Q: What does r²SCAN give for FeNi$_{4}$GaTe$_{2}$ (R3m)?
A: The site magnetic moment (max.) is 3.27 μ_B, the magnetic polarization J is 0.00 T, the magnitude of the spin polarization at the Fermi level is 0.00 % and the energy gain of the FM state over the most stable alternative spin configuration is -89 meV per magnetic atom.

Task: estimate the r²SCAN result for Sr$_{2}$RuIO$_{6}$ (P$\bar{1}$) (remark: the magnetic order is undecided).
Answer: site magnetic moment (max.) 1.41 μ_B, magnetic polarization J 0.00 T, magnitude of the spin polarization at the Fermi level 0.00 % and energy gain of the FM state over the most stable alternative spin configuration -72 meV per magnetic atom

Task: estimate the r²SCAN result for TiW$_{2}$Mn$_{4}$B$_{4}$ (I4/mmm).
Answer: site magnetic moment (max.) 1.86 μ_B, magnetic polarization J 0.00 T, magnitude of the spin polarization at the Fermi level 0.00 % and energy gain of the FM state over the most stable alternative spin configuration -4.7 meV per magnetic atom

Task: estimate the r²SCAN result for YSnRuO6 (P-31c).
Answer: site magnetic moment (max.) 1.58 μ_B, magnetic polarization J 0.00 T and energy gain of the FM state over the most stable alternative spin configuration -32 meV per magnetic atom

Task: estimate the r²SCAN result for La$_{3}$Zr$_{5}$Ta$_{2}$ (Pmc2$_{1}$).
Answer: site magnetic moment (max.) 0.15 μ_B, magnetic polarization J 0.00 T and magnitude of the spin polarization at the Fermi level 6 %

Task: estimate the r²SCAN result for Sc$_{5}$MgSi (P$\bar{1}$) (remark: the magnetic order is undecided).
Answer: site magnetic moment (max.) 0.47 μ_B, magnetic polarization J 0.00 T, magnitude of the spin polarization at the Fermi level 0.00 % and energy gain of the FM state over the most stable alternative spin configuration -4 meV per magnetic atom

Task: estimate the r²SCAN result for Ba2Ag(PO4)2 (C2/m).
Answer: site magnetic moment (max.) 0.44 μ_B, magnetic polarization J 0.00 T and energy gain of the FM state over the most stable alternative spin configuration -41 meV per magnetic atom

Q: What does r2SCAN+rVV10 give for MgMn$_{4}$Te$_{5}$ (I4/mmm)?
A: The site magnetic moment (max.) is 4.11 μ_B, the magnetic polarization J is 0.00 T and the energy gain of the FM state over the most stable alternative spin configuration is -411 meV per magnetic atom.

Task: estimate the r2SCAN+U result for SrMnF6 (R-3) (remark: the magnetic order is undecided).
Answer: site magnetic moment (max.) 2.50 μ_B, magnetic polarization J 0.30 T and energy gain of the FM state over the most stable alternative spin configuration 0.0 meV per magnetic atom

Task: estimate the r2SCAN+U+rVV10 result for alpha-sodium ferrite.
Answer: site magnetic moment (max.) 4.02 μ_B, magnetic polarization J 0.00 T and energy gain of the FM state over the most stable alternative spin configuration -1 meV per magnetic atom
Experimentally, it has a saturation moment per atom of 1.25 μB (in a saturating field, pulsed-field magnetization to 25 T). Experimentally, NaFeO2 (β, Pna21) has an ordered moment of 4.2 μB (for Fe, 290 K).

Q: What does r2SCAN+U give for nickel stannate (R3c)?
A: The site magnetic moment (max.) is 1.68 μ_B, the magnetic polarization J is 0.00 T and the energy gain of the FM state over the most stable alternative spin configuration is -17 meV per magnetic atom.

Task: estimate the r2SCAN+rVV10 result for Ti5Te6 (C2/m) (remark: the magnetic order is undecided).
Answer: site magnetic moment (max.) 1.08 μ_B, magnetic polarization J 0.00 T and magnitude of the spin polarization at the Fermi level 0.00 %

Task: estimate the r²SCAN result for SrCa4Si2 (I-4m2) (remark: the magnetic order is undecided).
Answer: site magnetic moment (max.) 0.12 μ_B, magnetic polarization J 0.01 T and magnitude of the spin polarization at the Fermi level 6 %

Q: What does r²SCAN give for Y2MnNi (Pmc21)?
A: The site magnetic moment (max.) is 3.50 μ_B, the magnetic polarization J is 0.00 T, the magnitude of the spin polarization at the Fermi level is 0.00 % and the energy gain of the FM state over the most stable alternative spin configuration is -65 meV per magnetic atom.

Q: What does r2SCAN+rVV10 give for FeTe4 (C2/m)?
A: The site magnetic moment (max.) is 2.36 μ_B, the magnetic polarization J is 0.16 T, the magnitude of the spin polarization at the Fermi level is 70 % and the energy gain of the FM state over the most stable alternative spin configuration is 30 meV per magnetic atom.

Task: estimate the r²SCAN result for Ca$_{2}$MnGeO$_{6}$ (P2$_{1}$/c) (remark: the magnetic order is undecided).
Answer: site magnetic moment (max.) 2.49 μ_B, magnetic polarization J 0.34 T and energy gain of the FM state over the most stable alternative spin configuration 0.0 meV per magnetic atom